Calculations on the second transition state in the aqueous cleavage of the Ge-Si bond of Ge(SiH3)(OH)2-SiH3 (a cluster model of SiGe) by water (helped by ethylenediamine) (3 further explicit waters, etchant at 1 mol/L, associative path; at this point: Ge-Si breaks) with ωB97M-V/SMD//B3LYP-D4 yield a Ge-Si Wiberg bond order (bond to the leaving group) of 0.21, an intrinsic atomic orbital charge on the central Ge of 1.24 e and an intrinsic atomic orbital charge on the leaving Si of -0.25 e.

With LC-ωPBE-D3(BJ)/SMD//B3LYP-D4 with no outer waters, we obtain for the aqueous conversion of [Cu(C4H4O5)(H2O)5] (octahedral, doublet, ligand bound by 1 carboxyl O, protonated at alcohol O) to [Cu(C4H4O5)(H2O)3] (octahedral, doublet, ligand bound by 1 alcohol OH and 2 carboxyl O, protonated at coordinated alcohol O) (balanced by liquid water; ligand, in any protonation state: L-malate) (remark: not checked against measurements) a standard Gibbs energy change at 25 °C of -27.0 kJ/mol.

Calculations on the gas-phase abstraction SiCl(CH3)3 + H → Si(CH3)3 + HCl with ωB97X-D3(BJ) yield a Si-Cl distance (reacting bond in the first reactant) of 2.08 Å, a Si-Cl Mayer bond order (reacting bond in the first reactant) of 1.09 and a Hirshfeld charge on the Si in the first reactant of 0.39 e.

Calculations on Si on B's site in BN [F-43m] with r2SCAN with HSE06 band edges (remark: a further charge may be stable; this method missed its lab check) yield a highest stable charge of 1 e and a lowest stable charge of 0.00 e.

Calculations on the reaction O-H* + HfCp(NMe2)3 → O-Hf(C5H5)(NMe2)2* + HNMe2 (HfCp(NMe2)3 = (cyclopentadienyl)tris(dimethylamido)hafnium) at a full inhibitor layer of pyrrole (bound by pyrrole + OH* → C4H4N* + H2O; 3.3 per nm²), less one molecule per cell, on amorphous HfO2 with 6.7×10¹⁴ OH/cm² (1.19 nm² cell, gas at 10 Pa) with transition-state theory on rev-vdW-DF2//r2SCAN+rVV10 (remark: not checked against measurements; a spectator ligand has slipped on or left its metal; an unconfirmed saddle; one patch of a glass that a learned potential made; the separated products may be too high; with estimated vibrations) yield a log10 of the net rate per site in s⁻¹, ignoring competing reactions (150 °C) of -9.9, a log10 of the net rate per site in s⁻¹, ignoring competing reactions (250 °C) of -9.1 and a log10 of the net rate per site in s⁻¹, ignoring competing reactions (350 °C) of -8.8.

With r2SCAN-D4//ωB97X-D3(BJ), we obtain for the gas-phase DEA reaction AsOBr3 + e⁻ → AsOBr2 + Br⁻ (remark: not checked against measurements) a thermochemical threshold energy at 0 K of -1.18 eV.

With RPBE, we obtain for a 2-atom Re cluster on W(110) (lowest form found, unreacted with the surface) (remark: the same calculation in r2SCAN+rVV10 missed its lab check) a binding energy per atom against isolated adatoms (positive if bound) of -0.09 eV, an energy to detach one atom as an isolated adatom of -0.19 eV, an energy per atom relative to the bulk metal of 0.89 eV and a binding energy per atom against free atoms (positive if bound) of 6.16 eV.

Calculations on the reaction Mo(cht)(CO)3 → Mo(cht)(CO)2* + CO* (Mo(cht)(CO)3 = tricarbonyl(cycloheptatriene)molybdenum) at a full inhibitor layer of pyridine (bound by pyridine → C5H4N* + ½ H2; 4.6 per nm²), less one molecule per cell, on bare Mo(110) (1.54 nm² cell) with r2SCAN+rVV10 (remark: not checked against measurements; a spectator ligand has slipped on or left its metal; the inhibitors move aside, over an unknown barrier) yield a reaction energy (from the separated reactants to the adsorbed products) of -1.86 eV.

With r2SCAN+rVV10, we obtain for a zero-bias MIM junction of FE Hf0.5Zr0.5O2(111) (Pca2_1) with Ru(0001) on both sides (6 cation planes thick, ordered alloy, hcp Ru strained to fit the film, abrupt single-domain model, polarization counted from cubic fluorite, polarized from bottom to top, with one added H atom just above cation plane 5 from the bottom (by its place in the cubic fluorite), one per 45 Å², neutral cell) (remark: not checked against measurements) a formation energy of the added H (relative to H2 at 0 K, uncorrected) of 0.53 eV, a number of electrons that the defect gives the bottom electrode's own atoms (Bader) of 0.04, a number of electrons that the defect gives the top electrode's own atoms (Bader) of 0.28 and a Bader charge of the added H of 0.60 e.

Calculations on cubic iridium [Fm-3m, cubic] (in compression along [100], other stresses relaxed) with r²SCAN (remark: past the first instability in r2SCAN) yield a transverse strain (perpendicular to the load and to [010], at 10% compressive strain) of 3.8 %, a transverse strain (perpendicular to the load and to [010], at 12% compressive strain) of 5.0 %, a transverse strain (perpendicular to the load and to [010], at 14% compressive strain) of 6.4 %, a transverse strain (perpendicular to the load and to [010], at 15% compressive strain) of 7.1 % and a transverse strain (perpendicular to the load and to [010], at 16% compressive strain) of 8.1 %.

With HSE06 (partly with r2SCAN force constants) + T-matrix and Boltzmann transport, we obtain for Se_{O} in rhombohedral indium gallium zinc oxide [R3m, rhombohedral] (ordered model, (1 Ga + 3 Zn)-coordinated O site, neutral, 1e20 defects/cm³, averaged over directions) (remark: the same calculation in r2SCAN missed its lab check; the real, disordered material conducts heat much less well) a lattice thermal conductivity at 300 K (with only the defect's mass change) of 23.5 W/(m K) and a lattice thermal conductivity at 300 K (with only the defect's force-constant change) of 21.4 W/(m K).

Calculations on an adsorbed ruthenium cluster of 3 atoms on clean monoclinic ZrO2(-111) (lowest heaped or upright form) with r2SCAN+rVV10 (remark: its magnetic state differs between methods) yield a shortest Ru-Ru distance within the cluster of 2.34 Å, a shortest distance to a surface O atom of 2.12 Å, a net Bader charge on the cluster of 0.23 e, a net Hirshfeld spin moment on the cluster of 5.8 μB and an adhesion energy against the free cluster frozen in this shape (positive if bound) of 4.64 eV.

With r2SCAN+rVV10, we obtain for the band of the O-H stretch of hydrogen-bonded OH bonded to three Mg (2 modes per cell) at the reacting site after the step O-H* + MoO2Cl2 → O-MoO2Cl* + HCl on hydroxylated MgO(111), with 13.1 bridging OH per nm² (0.9 nm² cell) (remark: the product may have lower forms) a mean length of the stretching bonds of 0.962 Å, a Cartesian force constant between the bond's two atoms (along the bond) of 49.0 eV/Å² and a hydrogen-bond length from H to O of 2.09 Å.

Calculations on wurtzite AlN alloyed with Ca and Zr at 4.17% and 4.17% of the cation sites, respectively (stress-free, one quasi-random Al44Ca2Zr2N48 cell) with r²SCAN (remark: not checked against measurements) yield a lattice constant a of 3.159 Å and a lattice constant c of 5.015 Å.

Calculations on benzenethiol adsorbed on amorphous Al2O3 with 7.2×10¹⁴ OH/cm² (1.11 nm² cell, gas at 10 Pa) with transition-state theory on HSE06-D3(BJ)//r2SCAN+rVV10 (remark: not checked against measurements; one patch of a glass that a learned potential made; the slab has a lower form) yield a log10 of the equilibrium fractional coverage by the intact molecule, ignoring reactions (250 °C) of -2.7.

With RPBE ΔSCF on r2SCAN+rVV10 geometries, we obtain for a C atom (in CH3; bonded to 3 H, and to Al and 2 Ru of the surface) of reacted Pt(MeCp)Me3 (split into C8H12Pt (on Al and Ru), CH3 (on Al and Ru) and H (on Ru)) on RuAl(110) (clean surface) (coverage 1.00 per nm²) (remark: its lab check passed, but had no case like this; other products may be lower) a core-level C 1s binding energy (from the Fermi level, calibrated to one measured line) of 284.19 eV.

With rev-vdW-DF2, we obtain for atomic Cl adsorbed on Si-terminated tetragonal MoSi2(112) precovered with 3.2 CH per nm² (1.24 nm² cell) a shortest bond from adsorbate Cl to surface Si of 2.12 Å.

Calculations on tetrakis(tert-butoxo)hafnium adsorbed on a full inhibitor layer of pyridine (bound by pyridine → C5H4N* + ½ H2; 4.7 per nm²), less one molecule per cell, on clean (111) surface of copper (1.48 nm² cell, gas at 10 Pa) with transition-state theory on rev-vdW-DF2//r2SCAN+rVV10 (remark: not checked against measurements; with estimated vibrations) yield a log10 of the equilibrium fractional coverage by the intact molecule, ignoring reactions (250 °C) of -10.3.

With r²SCAN, we obtain for the (Y_{Zr}–H_{i}) defect complex in monoclinic HZO [Pc, monoclinic] (polar orthorhombic phase, Hf and Zr in alternate (001) planes, charge 0, C1 symmetry, atom: the defect's H, with 1 O, 1 Y and 1 Hf as neighbours) a single-atom (Einstein) wavenumber (stiffest axis, with all other atoms held) of 3473 cm-1, a single-atom (Einstein) wavenumber (middle axis, with all other atoms held) of 928 cm-1 and a single-atom (Einstein) wavenumber (softest axis, with all other atoms held) of 795 cm-1.

With r²SCAN, we obtain for an isolated 3.04 nm thick (110) slab of cubic nickel monoaluminide [Pm-3m, cubic] (15 atomic layers, with 8.6 F atoms/nm² adsorbed in an ordered layer on the top face) a relaxed interlayer spacing (layers 1 and 2 from the top) of 2.057 Å, a relaxed interlayer spacing (layers 2 and 3 from the top) of 2.023 Å and a relaxed interlayer spacing (layers 3 and 4 from the top) of 2.028 Å.

With rev-vdW-DF2//r2SCAN+rVV10, we obtain for AlN(10-10), with one OH on each top Al and one H on each top N, after replacing 2.2 OH per nm² by Cl (0.93 nm² cell) (remark: the starting surface has a lower form) a shift of the vacuum level from the unmodified surface (against the potential deep in the slab) of 0.59 eV.

Calculations on the aqueous 1:1 reaction between [Hf(HO2)(O2)(OH)3(H2O)]²⁻ and neutral H2O2 yielding [Hf(HO2)2(O2)(OH)2]²⁻ with loss of 2 H2O (ligand, in any protonation state: peroxide) with r2SCAN-D4/SMD//B3LYP-D4 with 12 explicit outer waters (remark: not checked against measurements, and ωB97M-V/SMD's mean absolute error on binding constants is 1.8 log units) yield a log10 of the equilibrium constant at 25 °C of 3.3.

Calculations on the fourth transition state in the aqueous cleavage of the Si-N bond of Si(NH2)2F-NHSiH3 (a cluster model of silicon nitride) by NH2O⁻ (3 further explicit waters, etchant at 1 mol/L, associative path; at this point: H transfer) with B3LYP-D4/C-PCM yield a Si-N distance (bond to the leaving group) of 1.935 Å and a magnitude of the imaginary frequency of 1030 cm-1.

With r²SCAN, we obtain for SiGe (F-43m) at a substitutional Al doping level of 8.7×10²⁰ cm⁻³ (Si-site dopant fraction x = 3.7%) (ordered alloy, periodic array of neutral dopants, at the undoped r2SCAN lattice) (remark: the same calculation in HSE06 missed its lab check) a change from spin-orbit coupling in the optical effective mass (undoped host with as many holes in rigid bands) of 8 %.

Calculations on a vacancy of Ga next to interstitial H in wurtzite GaN [P63mc] (charge -2, Cs symmetry, local vibrational mode: the 4th highest of 4, mostly of atoms other than the defect's H, in a phonon gap) with r²SCAN (remark: its lab check passed, but had no case like this) yield an isotope shift of the harmonic wavenumber (D in place of the defect's H) of -11.3 cm-1, a harmonic H/D wavenumber ratio (D in place of the defect's H) of 1.024 and an isotope shift of the harmonic wavenumber (¹⁵N in place of ¹⁴N at an N 1.03 Å from the defect's H) of -11.2 cm-1.

Calculations on gaseous InMe2(NC4H8) (name: dimethyl(pyrrolidino)indium) with ωB97M-V without VV10//ωB97X-D3(BJ) yield a dipole moment of 0.74 D.

With r²SCAN, we obtain for an O atom (bonded to 2 Ga and 1 Zn; 2.97 Å from the defect) at an O vacancy holding one H (charge +1; as H on metal; the missing O was bonded to 1 Ga and 2 Zn; nearest metals Ga at 1.9 Å, Zn at 2.0 Å, Zn at 2.6 Å, Zn at 2.8 Å and Zn at 2.9 Å) in Ga-Zn-O in the amorphous phase (Ga:Zn at. ratio 1:5) (remark: not checked against measurements; a learned potential made the glass; includes a lasting rearrangement of the glass; without the cell's charged background, about 0.2 eV higher per unit of positive charge; with the core hole its sign may differ) an initial-state O 1s binding-energy shift (relative to its element's mean in the defect-free film) of 0.41 eV and an initial-state O 1s binding-energy shift (relative to the same atom without the defect) of 0.21 eV.

Calculations on an In atom (bonded to 5 O; 3.20 Å from the defect) at an O vacancy holding two H (charge +2; as one H on metal and a hydroxyl; the missing O was bonded to 3 In and 1 Ga; nearest metals Ga at 1.7 Å, In at 2.3 Å, In at 2.6 Å, In at 2.9 Å and In at 3.3 Å) in In-Ga-Zn oxide (amorphous, 3:1:1 metal atomic ratio) with LAK on r2SCAN geometries (remark: such values missed their lab check, which had only other elements; a learned potential made the glass) yield a quadrupole coupling C_Q of ¹¹⁵In of 237 MHz.

Calculations on the gas-phase dissociative electron attachment e⁻ + Pt(cod) → Pt⁻ + cod (cod: 1,5-cyclooctadiene) with B2GP-PLYP-D3(BJ)//ωB97X-D3(BJ) (remark: not checked against measurements) yield a thermochemical threshold energy at 0 K of 0.77 eV.

Calculations on a bilayer of α-In2Se3 (fourfold side down) on α-In2Se3 (fourfold side up) sliding from AcBbA BaAcB to AcBbA CbBaC stacking (sites lettered from the bottom, anions in capitals) with rev-vdW-DF2 (remark: not checked against measurements) yield a lattice constant (fixed at the lone layer's) of 4.057 Å.

Calculations on B2H6 adsorbed on dried amorphous SiO2, with strained, exposed Si and 1.4 free OH per nm² (1.45 nm² cell) with transition-state theory on rev-vdW-DF2//r2SCAN+rVV10 (remark: not checked against measurements; one patch of a glass that a learned potential made; the slab has a lower form) yield a Arrhenius activation energy of molecular desorption (250 °C) of 0.28 eV, a log10 of the rate constant of molecular desorption in s⁻¹ (150 °C) of 11.0, a log10 of the rate constant of molecular desorption in s⁻¹ (250 °C) of 11.7, a log10 of the rate constant of molecular desorption in s⁻¹ (350 °C) of 12.1 and a log10 of the rate constant of molecular desorption in s⁻¹ (450 °C) of 12.4.

Calculations on tetragonal In5CoY [P4/mmm, tetragonal] with r²SCAN yield a lattice constant a of 4.546 Å and a lattice constant c of 7.459 Å. Experimentally, it has a = 4.551, c = 7.433 Å.